monoclinic PtPdNi2Si4 [#6], +1% biaxial strain in the (010) plane by PW91 → calculated band gap 0.00 eV
perovskite BaSnO3, started as Pm-3m by PBE0 → calculated band gap 3.26 eV [experiment: band gap = 2.95 eV (cubic perovskite, single crystal, optical transmission)]
monoclinic MoGeSi [#8] by PBE → calculated band gap 0.00 eV
RuSi [P213], on the lattice of CoSi by PBE → calculated band gap 0.21 eV
stannite-type Cu2ZnGeTe4, -1.5% uniaxial strain along [001] by r2SCAN → calculated band gap 0.00 eV
SiO2 [Pna21] by HSE06@PBE → calculated band gap 7.54 eV [experiment: SiO2 (phase not stated): band gap = 9.0 eV (indirect)]
monoclinic LiNbSe3 [#15] by r2SCAN → calculated band gap 0.00 eV
orthorhombic Ti2WVO8 [#65] by optB88-vdW (remark: not the ground state) → calculated band gap 0.00 eV
monoclinic LaScBr4Cl2 [#6], +1.5% uniaxial strain along [001], other dimensions held by PBEsol (remark: doubtful: it relaxed to a cell whose proportions differ from the given one's by over 8%) → calculated band gap 2.30 eV
trigonal MgCdZnO3 [#156] by revPBE+D3(BJ) → calculated band gap 0.17 eV
hexagonal ScBaPI2 [#187], at 6 GPa by r2SCAN+rVV10 → calculated band gap 0.79 eV
rock-salt NaCl [Fm-3m] by PBE → calculated band gap 5.21 eV [experiment: band gap = 8.5 eV (rock-salt, approximate)]
HfZrGe2O8 [I-4], -4.5% biaxial strain in the (001) plane by HSE06@PBE → calculated band gap 6.40 eV
trigonal InAl2P3 [#156] by GW (G₀W₀@LDA) → calculated band gap 1.87 eV
trigonal SnSiSSe3 [#156] by PBE0 (remark: doubtful: the step to a band edge, which was taken from another method's bands, may not hold here) → calculated band gap 1.33 eV
tetragonal HfTaC2 [#123], at 15 GPa by PBEsol → calculated band gap 0.00 eV
rhombohedral Ni3TeO6 [#146], +2% biaxial strain in the (0001) plane by PBEsol → calculated band gap 0.19 eV [experiment: Ni3TeO6 (R3): optical gap = 2.6 eV (roughly, the onset of strong interband transitions, at 4.2 and 300 K, from optical transmittance, on a single crystal)]
CdMnTe2 [Cmmm], -1% biaxial strain in the (100) plane by PBEsol → calculated band gap 0.00 eV [experiment: unstrained CdMnTe2 (alloy, F-43m): band gap = 2.2 eV (293 K, optical absorption edge)]
ScCuSTe [Pmm2] by HSE06 → calculated band gap 0.15 eV
tetragonal Y2ScAlN4 [#139] by HSE03 → calculated band gap 1.32 eV
orthorhombic SnHfO4 [#65], on the lattice of SnGeO4 by PBE0 → calculated band gap 5.82 eV
trigonal Mg3CdZn2O6 [#156], at 2.5 GPa by mBJ → calculated band gap 3.25 eV
orthorhombic In6P5As [#25] by HSE06@PBE → calculated band gap 0.84 eV
SnI2 [P42/mnm] by HSE06 → calculated band gap 1.76 eV [experiment: SnI2 (C2/m): band gap = 2.4 eV]